First-principles data

Formula	Space group	Case	Functional	Remark	Result	measured
ZrSSe	No. 31	isolated sheet, 1-layer	r²SCAN+D3(BJ)-ATM	-	harmonic average of the effective mass of holes over crystal directions 0.235 mₑ	-
YRuCo$_{2}$Ga$_{4}$ (10$\bar{1}$0)	No. 166	t$_{film}$ = 4.7 Å	LDA	-	net magnetic moment μ 0.14 μB/atom	-
CaGeO$_{3}$ wollastonite	-	sulfur atom occupying an oxygen lattice site ($\mathrm{S_{O}}$) (site 8 of 9), substitution level 1/18	HISS	-	computed max. energy gap near E$_{F}$ 6.086 eV; computed E$_{LUMO}$ − E$_{HOMO}$ 6.086 eV	-
TaIrNi$_{4}$	No. 216	-	LAK	-	density of electronic states g(E) within roughly 0.4 eV on either side of the Fermi level 0.959 states/eV per atom	-
HfTiBr$_{6}$	No. 162	selenium atom occupying a bromine lattice site ($\mathrm{Se_{Br}}$), 16.7% Se substitution	r²SCAN+D3(BJ)	-	density of electronic states g(E) within roughly 0.4 eV on either side of the Fermi level 0.076 states/eV per atom; electron spin polarization in an energy window around E$_{F}$ 41.30 %; total magnetization of the cell 1 μB; maximum local spin moment 0.739 μB	-
SrMg$_{2}$AuGa (100)	No. 107	t$_{film}$ = 4.4 Å	r²SCAN+SOC	-	electron work function 2.77 eV	-
Au$_{5}$CuNi$_{3}$	No. 42	-	r2SCAN	doubtful: it includes the strain energy of another functional's geometry	ΔH$_{f}$ 0.09 eV/atom	-
Li$_{2}$TeS$_{3}$ (001)	No. 14	t$_{film}$ = 3.8 Å	sX-LDA	-	valence band maximum below the vacuum level 6.40 eV	-
Sr$_{2}$GaGeN	No. 11	-	PET-OMat-S (machine-learned potential)	-	ΔH$_{f}$ -0.68 eV/atom	-
Ge$_{4}$Se$_{3}$Te	No. 11	-	r2SCAN	-	average electron effective mass 0.26 mₑ	-
ZnCd$_{2}$Te$_{3}$	No. 36	-	PET-MAD-S 1.6 (machine-learned potential)	-	bulk elastic modulus 41 GPa	-
CaGeSeO$_{6}$	No. 149	-	MACE-MPA-0 (machine-learned potential)	-	elastic stiffness coefficient c$_{44}$ 40.80 GPa; Poisson's ratio ν$_{H}$ in the Hill approximation 0.284; longitudinal acoustic velocity (polycrystalline average) 6.596 km s⁻¹; v$_{t}$ (polycrystal) 3.621 km s⁻¹; Θ$_{D}$ (elastic) 523.6 K	-
wolframite-type GaTaO$_{4}$	-	-	AM05	-	computed max. energy gap near E$_{F}$ 3.421 eV; computed E$_{LUMO}$ − E$_{HOMO}$ 3.421 eV	band gap = 4.61 eV (powder, diffuse reflectance)
ScIr$_{2}$Ga$_{4}$	No. 166	-	r2SCAN	-	cell length a 4.320 Å; lattice constant c 20.82 Å	-
In3Ga5Se8	P3m1	neutral Ga vacancy (site 3 of 5), 64-atom cell, from the pure elements	r²SCAN+D3(BJ)	-	formation enthalpy 2.50 eV	-
La$_{6}$IrO$_{12}$	No. 148	neutral oxygen vacancy ($\mathrm{V_{O}}$) (next to 4 La), supercell size: 38 atoms	r2SCAN	-	average outward displacement of the defect's nearest neighbors 0.184 Å; largest atomic shift in the host crystal 0.302 Å	-
Ni$_{3}$AgSn$_{2}$Sb (010)	No. 8	t$_{film}$ = 4.1 Å	HSE06	doubtful: it includes the strain energy of another functional's geometry	γ$_{surf}$ 0.97 J/m^2	-
Sr3MnN3	Cmcm	neutral Sr vacancy (site 2 of 2), 28-atom cell	PBEsol	-	computed max. energy gap near E$_{F}$ 0.471 eV; computed E$_{LUMO}$ − E$_{HOMO}$ 0.000 eV	-
TaNb$_{6}$C$_{2}$N$_{5}$	No. 187	-	r2SCAN	-	cell length a 2.979 Å; lattice constant c 20.07 Å	-
Ti5Mn4Co	P4/mmm	neutral Co vacancy, 40-atom cell	r2SCAN	doubtful	electron spin polarization in an energy window around E$_{F}$ -56.07 %	-
BaInGe	P3m1	(11-20) surface, 11.4 Å film	r2SCAN	-	electron work function 3.48 eV	-
cubic antiperovskite Ca$_{3}$GeO	No. 221	chlorine atom occupying a germanium lattice site ($\mathrm{Cl_{Ge}}$), substitution level 1/8	HSE06	doubtful: differences from other cells or methods may come from unequal k-meshes, smearings or other settings	substitution energy 1.79 eV	-
rutile SnO$_{2}$	No. 136	platinum atom occupying a tin lattice site ($\mathrm{Pt_{Sn}}$), substitution level 1/8	MACE-MPA-0 (machine-learned potential)	-	substitution energy 3.90 eV	-
GaPO$_{2}$S$_{2}$	No. 1	neutral copper in an interstitial position ($\mathrm{Cu_{i}}$), supercell size: 36 atoms	HSE06	-	largest atomic shift in the host crystal 0.732 Å	-